DFT results

| Compound | Symmetry | System | Theory | Result | observed |
|---|---|---|---|---|---|
| Cu2ZnSiTe4 | I-4 | temperature: 300 | derived from AMSET without the carriers' screening of phonons (r2SCAN's bands fitted to HSE06's, with spin-orbit coupling), and from the phonons' Boltzmann equation (r2SCAN) | peak p-type ZT at 600 K with the lattice thermal conductivity scaled from 300 K 0.39 | - |
| Tl8YBi7O16 | P2 | - | Meep, on r2SCAN with the gap of HSE06 | efficiency η of a metalens zone (λ = 633 nm) 54 % | - |
| half-Heusler ZrIrAs | F-43m | temperature: 300, bands: hse06, carriers: holes, doping: 19 | strained cells' stresses (r2SCAN) | P-wave modulus (AMSET input) 260 GPa | - |
| SrAl2As2 | P63/mmc | (10-11) surface | r2SCAN meta-GGA | surface formation energy 0.8 J m⁻² | - |
| PbBi2O4 | R-3m | - | HSE06+D3 | calculated band gap 2.8 eV | - |
| KVO3 | C2/c | - | r2SCAN+rVV10 | atomic volume 18 Å³/atom | KVO3 (Pbcm): volume 15.87 Å³/atom (diffraction) |
| BaBOF3 | P21/c | - | rev-vdW-DF2 | ρ_calc 4.72 g/cm3; decomposition energy (negative if stable) -21 meV per atom | - |
| Cd2InAsS2 | Imm2 | - | HSE06 hybrid DFT | atomic volume 27 Å³/atom | - |
| LaYO2(O2) | Cm | - | r2SCAN meta-GGA | ρ_calc 5.71 g/cm3; decomposition energy (negative if stable) 28 meV per atom; cohesive energy per atom 6.39 eV/atom | - |
| Cs3In13As10 | R3m | temperature: 300 | r2SCAN+rVV10 | κL,c(300 K) from DFT (r2SCAN) + phonon BTE 1.93 W/mK | - |
| antifluorite Ir2P | - | spin-orbit: if heavy | the Boltzmann equation for a metal (r2SCAN, scaled by Ziman's formula, with PBEsol's spin-orbit correction) | phonon-limited resistivity at 77 K from the Ziman formula (r2SCAN, including any spin-orbit correction) 0.86 μΩ cm | - |
| Y2Mo3O12 | C2/c | temperature: 300 | r2SCAN meta-GGA | lattice thermal conductivity along the most conductive direction at room temperature (r2SCAN) 1.52 W/mK; Tr(κL)/3 of the isotopically pure material at room temperature (BTE, r2SCAN functional) 1.45 W/mK; Γ_4ph/Γ_total of heat-carrying phonons at room temperature (r2SCAN, BTE) 14.0 %; phonon MFP at 50% of cumulative κL at room temperature from the Boltzmann transport equation with r2SCAN 5.7 nm; κL along a at room temperature (BTE, r2SCAN) 1.47 W/mK; BTE-calculated b-direction phonon thermal conductivity κph at room temperature in r2SCAN 1.52 W/mK | - |
| CuAu-ordered GaAlN2 | P-4m2 | temperature: 300, grain: 20 | HSE06 hybrid DFT | maximum directional lattice thermal conductivity κ_lat at room temperature (BTE with HSE06 force constants) 161.80 W/mK; isotopically pure mean κL at room temperature (HSE06, BTE) 158.63 W/mK; 4ph share of the total scattering rate of heat-carrying phonons at room temperature (HSE06 phonon BTE) 2.1 %; MFP below which phonons contribute 50% of κ_lat at room temperature (HSE06, BTE) 341.1 nm; a-axis lattice thermal conductivity at room temperature (BTE, HSE06) 161.80 W/mK; lattice contribution to the thermal conductivity along b at room temperature (Boltzmann transport, HSE06 hybrid functional) 161.80 W/mK | - |
| NaAgIn2Se4 | R-3m | - | r2SCAN meta-GGA | incompressibility 52 GPa | - |
| MnCo2B4 | Immm | - | r2SCAN meta-GGA | net magnetic moment μ 0.0 μB per atom | - |
| ThSi2 | I41/amd | (001) surface | r2SCAN meta-GGA | work function φ 4.4 eV | - |